First-principles data

GW (G0W0 from r2SCAN) run on AlPS4 in I222 finished: calculated band gap = 4.48 eV
DFT (PBEsol) run on MgCdZn2S4 (magnesium cadmium zinc sulfide) in I-42m finished: calculated band gap = 2.00 eV
DD-PBE0 run on monoclinic SiAs, pressurized to 6 GPa finished: calculated band gap = 0.60 eV; vs measured: SiAs (C2/m) at ambient pressure: band gap = 1.45 eV (powder, diffuse reflectance)
HSE06 hybrid DFT run on intermetallic AlCoRuNi in Pmmm finished: calculated band gap = 0.00 eV